First-principles data

* Ti<sub>15</sub>Na<sub>2</sub>N<sub>18</sub> in No. 162: r²SCAN volume 10.4 Å³/atom
* In7HfV7O28(CO4) in Cm: GGA-PBEsol volume 13.1 Å³/atom
* InIrTaLi in No. 216: r²SCAN volume 15.8 Å³/atom
* LiCuO2 in C2/c: r2SCAN+U volume 9.1 Å³/atom
* La8Ti7IrNb7WO48 in P1: r2SCANh volume 12.6 Å³/atom
* Zr<sub>20</sub>Sb<sub>12</sub>N<sub>3</sub>Br in No. 162: r²SCAN volume 20.5 Å³/atom
* Cu<sub>4</sub>NdP<sub>2</sub> in No. 166: r²SCAN volume 14.8 Å³/atom [measured: Cu4NdP2 (Pnnm): volume 15.01 Å³/atom (diffraction)]
* Au<sub>2</sub>Mo<sub>3</sub>Si<sub>4</sub> in No. 139: r²SCAN volume 14.6 Å³/atom
* CrNaF<sub>6</sub> in No. 62: r2SCAN+U+rVV10 volume 12.6 Å³/atom
* HgW<sub>3</sub>V in No. 129: r²SCAN volume 16.6 Å³/atom
* AlCu<sub>3</sub>Ho<sub>3</sub>Si<sub>2</sub> in No. 189: r²SCAN volume 18.0 Å³/atom
* Au<sub>3</sub>Y<sub>3</sub>Sb<sub>4</sub> in No. 220: r²SCAN volume 24.3 Å³/atom [measured: volume 23.66 Å³/atom (diffraction)]
* Bi<sub>2</sub>GaCu<sub>2</sub> in No. 139: r²SCAN volume 21.3 Å³/atom
* Ir<sub>7</sub>Ta in No. 123: r²SCAN volume 14.5 Å³/atom
* Mg3Hg4Si3S13 in P-43n: r2SCAN+rVV10 volume 25.9 Å³/atom
* Co<sub>2</sub>LaB<sub>2</sub>C in No. 139: r2SCAN+rVV10 volume 11.7 Å³/atom